| Formula | Symmetry | System | Theory | Remark | Result | observed |
|---|---|---|---|---|---|---|
| β-tin elemental silicon | - | - | GFN1-xTB (tight binding) | - | elastic constant C44 62.56 GPa; Poisson's ratio (Hill average) 0.274; longitudinal speed of sound in a polycrystal 8.565 km/s; transverse speed of sound in a polycrystal 4.782 km/s; elastic Debye temperature 618.6 K | Si (Fd-3m): longitudinal speed of sound = 8.47 km/s, transverse speed of sound = 5.4 km/s; Si (diamond cubic, Fd-3m): Poisson's ratio = 0.28 (300 K, (100) orientation); Si (phase not stated): Debye temperature = 645 K (listed as high-temperature value) |
| epsilon-hafnium(II) hydride | - | biaxial ε_∥ = -0.8%, (001) plane | PBEsol | - | phonon-limited resistivity at 300 K 13.2 μΩ cm | - |
| YRu2Si2 | I4/mmm, #139 | lattice parameters set to LaRu2Si2 values | PBEsol | - | resistivity times mean free path, ρλ (along c) 10.27 10⁻¹⁶ Ω m² | - |
| W2IrPt | Pmm2, #25 | - | PBEsol | - | density of states within about 0.2 eV of the Fermi level 0.474 states/eV per atom; mean Fermi velocity 5.528 10⁵ m/s; shear modulus (Hill average) 196.9 GPa; Young's modulus (Hill average) 496.8 GPa; Drude plasma energy (mean over directions) 5.408 eV; resistivity times mean free path, ρλ (mean over directions) 10.36 10⁻¹⁶ Ω m² | - |
| B3 zinc monoxide | - | - | PBEsol on HSE06 bands + spin-orbit coupling | - | electron mobility at 300 K (mean over directions) 313.9 cm²/(V s) | ZnO (zincite, P63mc): electron mobility = 200 cm²/(V s) (lattice mobility) |
| SrAlSiH | P3m1, #156 | - | GW (G0W0@PBE) | - | calculated smallest direct gap 1.660 eV | - |
| fluorite-type barium difluoride | - | under 8 GPa pressure | PBEsol | without LO-TO splitting | top optical phonon 288 cm-1 | BaF2 (fluorite, Fm-3m) at ambient pressure: highest zone-centre phonon = 240.9 cm⁻¹ (single crystal, 300 K, Raman spectroscopy) |
| rutile-type osmium(IV) oxide | - | biaxial ε_∥ = +1%, (001) plane | PBEsol | - | lowest optical phonon at the zone centre (negative if imaginary) 153.7 cm⁻¹; resistivity from phonons at 300 K (in the basal plane) 38.55 μΩ cm; resistivity from phonons at 300 K (along c) 42.78 μΩ cm; electron-phonon coupling constant λ 1.011; electrons' mean free path at 300 K 5.529 nm | unstrained OsO2 (P42/mnm): resistivity = 16 μΩ cm (single crystal, 295 K), resistivity = 60 μΩ cm (single crystal, 300 K, approximate) |
| strontiofluorite (strontium difluoride) | - | biaxial ε_∥ = -1.2%, (001) plane | PBE+D3(BJ) | - | calculated band gap 6.94 eV | - |
| delafossite PtCoO2 | - | - | LDA | - | density of states within about 0.2 eV of the Fermi level 0.213 states/eV per atom; mean Fermi velocity 5.330 10⁵ m/s | - |
| zinc-blende gallium monophosphide | F-43m, #216 | biaxial ε_∥ = +1.6%, (001) plane | GFN1-xTB (tight binding) | - | volume 22.9 Å³/atom | unstrained GaP (F-43m): volume = 20.24 Å³/atom (diffraction) |
| Li2AgAl | F-43m, #216 | - | optB88-vdW | - | lowest optical phonon at the zone centre (negative if imaginary) 169.4 cm⁻¹ | - |
| ZnPt | Pm-3m | - | MACE-MPA-0 (machine-learned potential) | - | energy of formation -0.53 eV/atom | - |
| rock-salt SrTe | Fm-3m | +1.6% biaxial strain in the (001) plane | PBEsol | - | density 4.804 g/cm³; mean distance to the nearest neighbour 3.295 Å; shortest distance from Te to its first shell of neighbours 3.295 Å; longest distance from Te to its first shell of neighbours 3.360 Å; strain normal to the (001) plane -0.384 % | unstrained SrTe (rock-salt, Fm-3m): density = 4.83 g/cm³ |
| A15 Mo3Al | - | lattice parameters set to Mo3Ga values | PBEsol | - | phonon-limited resistivity at 300 K 19.0 μΩ cm | unstrained Mo3Al (Pm-3n): resistivity = 45.9 μΩ cm (293 K) |
| rock-salt barium monosulfide | Fm-3m, #225 | biaxial ε_∥ = -2.4%, (110) plane | PBE+D3 | - | energy relative to the unstrained cell 10.25 meV/atom; mean in-plane stress, positive in tension -2.121 GPa | - |
| rock-salt lithium iodide | - | biaxial ε_∥ = -1.5%, (001) plane | PBE+D3 | - | hole mass (harmonic mean over directions) 0.660 m_e; energy relative to the unstrained cell 1.886 meV/atom; mean in-plane stress, positive in tension -0.791 GPa | - |
| InAuPdAg | P3m1, #156 | - | PBEsol | - | lowest optical phonon at the zone centre (negative if imaginary) 100.5 cm⁻¹ | - |
| NiAs-type IrSn | P63/mmc, #194 | - | revPBE | - | density of states within about 0.2 eV of the Fermi level 0.377 states/eV per atom; mean Fermi velocity 8.168 10⁵ m/s | - |
| NiAs-type SnCu | P63/mmc, #194 | biaxial ε_∥ = +2.4%, (0001) plane | PBEsol | - | strain normal to the (0001) plane -1.188 % | - |
| ordered Ta0.5Nb0.5Ag | P4/mmm, #123 | - | r2SCAN | - | volume 17.3 Å³/atom | - |
| ordered Ta0.5Nb0.5W | P4/mmm, #123 | - | MACE-MPA-0 (machine-learned potential) | - | energy of formation -0.07 eV/atom | - |
| TaTiC2 | P4/mmm, #123 | - | PBEsol | - | energy of formation -0.86 eV/atom | - |
| tetragonal PbTiO3 | P4mm | -2.4% biaxial strain in the (001) plane, other dimensions held | PBEsol | - | mean distance to the nearest neighbour 1.977 Å; shortest distance from Ti to its first shell of neighbours 1.775 Å; longest distance from Ti to its first shell of neighbours 1.925 Å | - |
| AlB2-type titanium diboride | - | under 1.5 GPa pressure | PBEsol | - | volume 8.3 Å³/atom | TiB2 (P6/mmm) at ambient pressure: volume = 8.59 Å³/atom (diffraction) |
| HfWC | P3m1, #156 | - | PET-MAD-S 1.6 (machine-learned potential) | without LO-TO splitting | top optical phonon 632 cm-1 | - |
| PdAuGaSb | P3m1, #156 | - | r2SCAN | - | density of states within about 0.2 eV of the Fermi level 0.326 states/eV per atom; mean Fermi velocity 8.802 10⁵ m/s | - |
| B3 aluminum monophosphide | - | - | PBE | - | volume 20.9 Å³/atom | - |
| antifluorite dimagnesium stannide | Fm-3m, #225 | - | PET-MAD-S 1.6 (machine-learned potential) | - | lowest optical phonon at the zone centre (negative if imaginary) 187.5 cm⁻¹ | - |
| 2H-CuYO2 | P63/mmc | - | HSE06 | - | calculated band gap 4.02 eV | CuYO2 (phase not stated): optical gap = 3.5 eV |
| AlBP2 | P3m1 | +1% biaxial strain in the (11-20) plane, other dimensions held | PET-OMat-S (machine-learned potential) | - | energy relative to the unstrained cell 2.851 meV/atom; mean in-plane stress, positive in tension 2.788 GPa | - |
| hcp elemental cadmium | - | - | PET-OMat-S (machine-learned potential) | - | lowest optical phonon at the zone centre (negative if imaginary) 35.80 cm⁻¹ | - |